First-principles data

delafossite AlCuO2 (space group R-3m), uniaxial [11-20] strain of +1.6%, laterally clamped | PBEsol | lowest optical phonon at the zone centre (negative if imaginary) 155.2 cm⁻¹ | mean electronic relative permittivity 5.684 | long-wavelength refractive index (mean over directions) 2.384 [experimental value: unstrained AlCuO2 (R-3m): electronic permittivity 3.6 (single crystal, along c, refractive index from interference fringes)]
monoclinic Cd3SSe3TeZn2 (space group Cm), -1% uniaxial deformation along [010] | rev-vdW-DF2 | energy relative to the unstrained cell 0.431 meV/atom | uniaxial stress, positive in tension -0.498 GPa